Computed values

tetragonal NaAg2AsO4 (space group I-42m, tetragonal); HISS; computed minimum vertical band gap: 3.144 eV
orthorhombic RbBa2TaO5 (space group Immm, orthorhombic); HSE12; computed minimum vertical band gap: 5.295 eV
orthorhombic BaSiO3 (space group P212121, orthorhombic); SCAN+rVV10; computed minimum vertical band gap: 5.288 eV
trigonal In4PAsSb2(11-20) surface (space group P3m1, trigonal), 6.6 Å thin film; hybrid DFT (HSE06); computed minimum vertical band gap: 1.400 eV
KBa2BiO5 (space group Immm), (100) surface, 8.6 Å film; HISS+SOC; computed minimum vertical band gap: 3.606 eV
orthorhombic GaAsO4(110) surface (space group C2221, orthorhombic), 10.0 Å thin film; DFT-PBEsol; computed minimum vertical band gap: 3.043 eV
Mg2BN2Br, slab model of the (010) surface, ca. 10 Å thick, outermost boron exchanged for gallium; WC; computed minimum vertical band gap: 2.005 eV
ZrF4 (space group Ccce), sheet, 1 layer; rVV10; computed minimum vertical band gap: 5.512 eV
orthorhombic RuSbP (space group Pmn21, orthorhombic); hybrid DFT (HSE06); computed minimum vertical band gap: 1.346 eV; hole eff. mass (directional harmonic avg.): 0.666 m_e
tetragonal AgZn2GaS4(100) surface (space group I-42m, tetragonal), 5.5 Å thin film; DFT-PBEsol; computed minimum vertical band gap: 1.765 eV
Pb4SSe3 (space group P21/m); HISS; computed minimum vertical band gap: 0.949 eV
trigonal ZrSn2S6 (space group P-31m, trigonal), 2D sheet, thickness 1 layer; HSE06+D3; computed minimum vertical band gap: 2.016 eV
trigonal HgZn2S3(11-20) surface (space group P3m1, trigonal), 7.8 Å thin film; DFT (r2SCAN); computed minimum vertical band gap: 1.993 eV
Al3BNP3 (space group Cm), (010) surface, 8.7 Å film; DFT-PBEsol; computed minimum vertical band gap: 0.801 eV
Sn2PtS6 (space group C2/m); rev-vdW-DF2; computed minimum vertical band gap: 1.406 eV
monoclinic Cu2TeSe3(010) surface (space group Cc, monoclinic), 11.4 Å thin film; DFT (r2SCAN); computed minimum vertical band gap: 0.506 eV
tetragonal BaSr3S4(110) surface (space group P4/mmm, tetragonal), 12.2 Å thin film; DFT (r2SCAN); computed minimum vertical band gap: 2.738 eV
CdHg2ZnS4 (space group I-42m), (100) surface, 11.5 Å film; DFT (LDA); computed minimum vertical band gap: 0.859 eV
monoclinic CsSnCl3(001) surface, 23.0 Å thin film; hybrid DFT (HSE06); computed minimum vertical band gap: 3.430 eV [experiment: CsSnCl3 (P21/c): optical gap = 3.33 eV (at room temperature, by UV-visible absorption spectroscopy, on a powder)]
monoclinic NaAsS2(001) surface (space group C2/c, monoclinic), 8.2 Å thin film; DFT-PBEsol; computed minimum vertical band gap: 0.759 eV [experiment: bulk NaAsS2 (P21/c): band gap = 2.23 eV]
gamma′-GaSe, 2D sheet, number of layers: 2; HSE12s; computed minimum vertical band gap: 2.420 eV [experiment: bulk GaSe (phase not stated): smallest direct gap = 2.13 eV (single crystal, 10 K, direct, at zone centre, n=1 exciton energy plus binding energy, excitonic reflection spectrum)]
rhombohedral KScSe2(11-20) surface (space group R3m, rhombohedral), 9.8 Å thin film; hybrid DFT (HSE06); computed minimum vertical band gap: 2.438 eV
monoclinic Ga2SSeTe(010) surface (space group Cm, monoclinic), 9.7 Å thin film; hybrid DFT (HSE06); computed minimum vertical band gap: 2.549 eV
rhombohedral MgPb3S2Se2 (space group R3m, rhombohedral); HISS+SOC; computed minimum vertical band gap: 0.588 eV
rhombohedral LuBiO2(11-20) surface (space group R-3m, rhombohedral), 3.4 Å thin film; HSEsol; computed minimum vertical band gap: 0.420 eV
TlHF2, slab model of the (100) surface, slab thickness of about 9 Å, indexed in the ordered cell, F atoms nearest the surface replaced with Br; sX-LDA; computed minimum vertical band gap: 3.018 eV
trigonal GaAlPAs(11-20) surface (space group P3m1, trigonal), 5.9 Å thin film; DFT (r2SCAN); computed minimum vertical band gap: 1.613 eV
rhombohedral CdI2 (space group R-3m, rhombohedral), 2D sheet, number of layers: 2; HISS; computed minimum vertical band gap: 3.909 eV; hole eff. mass (directional harmonic avg.): 0.565 m_e [experiment: CdI2 (P63mc): smallest direct gap = 3.8 eV (at an unstated temperature, by optical reflectivity, on a single crystal)]
Fr3IrF6 (space group Fm-3m); hybrid DFT (HSE06); computed minimum vertical band gap: 3.808 eV
hexagonal Ca2Cu2PAs(11-20) surface (space group P-6m2, hexagonal), 4.1 Å thin film; DFT-PBEsol; computed minimum vertical band gap: 1.003 eV
delafossite ScCuO2(11-20) surface (space group R-3m, rhombohedral), 6.4 Å thin film; hybrid DFT (HSE06); computed minimum vertical band gap: 3.649 eV [experiment: bulk ScCuO2 (3-layer polytype, R-3m): optical gap = 3.88 eV (powder, UV-vis absorption spectra)]
monoclinic Na5H4F(110) surface (space group C2/m, monoclinic), 9.5 Å thin film; DFT (r2SCAN); computed minimum vertical band gap: 3.349 eV